Calculated properties

Q: What does phonons alone in r2SCAN, at 300 K give for Hf₂AlC MAX phase?
A: The electron mean free path λ at room temperature (r2SCAN) is 11.5 nm.

Q: What does r2SCAN+rVV10 give for the (1 1 0) surface plane of Rb₃AuSn₄ [#59] (remark: may be polar)?
A: The surface energy is 0.32 J m-2.

Task: estimate the r2SCAN, of the electrons alone, at long wavelengths result for Cu₂Nb₈O₂₁ [#12].
Answer: birefringence magnitude 0.180 and RI 2.721

Q: What does hybrid DFT (HSE06) give for Mg₂CdZn₂Te₅ [#5]?
A: The calculated minimum vertical gap between the valence and conduction bands is 2.44 eV, the density is 4.81 g cm⁻³ and the E_hull (compound itself excluded from the hull) is 10 meV per atom.

Task: estimate the r2SCAN, harmonic result for MnGa2 [P4/mmm].
Answer: min ω_opt(Γ) (r2SCAN, < 0 if imaginary) 94 cm^-1, highest optical phonon frequency at the Gamma point calculated with r2SCAN without LO/TO splitting 229 cm^-1, min. cell-doubling phonon freq. (r2SCAN, imaginary as negative) 44 cm^-1, largest imaginary phonon frequency (r2SCAN, given as negative, 0 if none) 0 cm^-1, highest r2SCAN phonon frequency 261 cm^-1 and first moment of the normalized r2SCAN phonon density of states 154 cm^-1

Task: estimate the DFT (r2SCAN) result for the (1 3 1) surface plane of Cs₂Cr₃Te₆ [#12].
Answer: surface energy 0.26 J m-2

Q: What does DFT (r2SCAN) give for Ag₂MgGeO₄ [#82]?
A: The low-frequency dielectric constant is 9.7.

Q: What does DFT (r2SCAN) give for C14 Laves phase TiFe₂?
A: The enthalpy of formation is -0.21 eV atom⁻¹.
Measurements on TiFe2 (P63/mmc) find a formation enthalpy of -81.6 kJ/mol, or -0.282 eV per atom (at 298 K, by solution calorimetry).

Q: What does DFT (r2SCAN) give for Ta₃FeRu₂ [#65]?
A: The V/N is 15.4 A^3/atom.

Task: estimate the hybrid DFT (HSE06) result for CaPbTi2O6 [P4/mmm].
Answer: calculated minimum vertical gap between the valence and conduction bands 2.72 eV, density 6.22 g cm⁻³ and E_hull (compound itself excluded from the hull) 56 meV per atom

Q: What does the Bethe-Salpeter equation for an X-ray absorption spectrum (on r2SCAN's bands) give for Ta₃O₇F [#65] (element: O, site: O2) (remark: at one of O's 3 sites)?
A: The Bethe–Salpeter O 1s photoabsorption cross section at the lowest-energy peak is 2.82 Mb.

Q: What does hybrid DFT (HSE06) give for Zn3Al2O6 [R3m]?
A: The calculated minimum vertical gap between the valence and conduction bands is 3.50 eV.

Q: What does DFT (r2SCAN) give for the (1 2 1) surface plane of BeRh₂O₄ [#62]?
A: The surface energy is 2.07 J m-2.

Q: What does DFT (r2SCAN) give for the (3 1 1) surface plane of Ca₈N₅ [#216]?
A: The surface energy is 0.75 J m-2.

Task: estimate the DFT (r2SCAN) result for the (1 2 1̄) surface plane of LiYSiO₄ [#14].
Answer: ionization potential 6.35 eV

Q: What does DFT (r2SCAN) give for the (150) surface of NbMoB [Cmcm]?
A: The WF is 4.52 eV.

Task: estimate the r2SCAN+rVV10 result for the (0 0 1) surface plane of BiInS₂ [#26] (remark: may be polar).
Answer: surface energy 0.48 J m-2

Task: estimate the r2SCAN+U result for BaFe2O4 [Cmc21].
Answer: Λ50 (r2SCAN+U phonon BTE, 300 K) 40.1 nm and four-phonon scattering fraction for heat-carrying modes at room temperature from the Boltzmann transport equation with r2SCAN+U 7.7 %

Task: estimate the DFT (r2SCAN) result for langasite-type La₃Ga₅SnO₁₄.
Answer: density 6.00 g cm⁻³, E_hull (compound itself excluded from the hull) -3 meV per atom and energy of cohesion 5.65 eV atom⁻¹

Task: estimate the r2SCAN+U result for the (1 1 1) surface plane of Cs₂TlMoF₆ [#225].
Answer: ionization potential 4.13 eV

Task: estimate the r2SCANh result for WSb₁₄O₂₄ [#1].
Answer: low-frequency dielectric constant 9.1

Q: What does r2SCAN+U, with HSE06's ε∞ give for La3MoO6 [R-3]?
A: The maximum zone-center phonon frequency with LO-TO splitting is 586 cm^-1.

Q: What does r2SCAN+rVV10 give for Rb₂Bi₄Se₇ [#11]?
A: The net magnetization is 0.00 μB per atom.

Task: estimate the r2SCAN+U+rVV10 result for Cs₃Mo₂Br₉ [#194].
Answer: net magnetization 0.00 μB per atom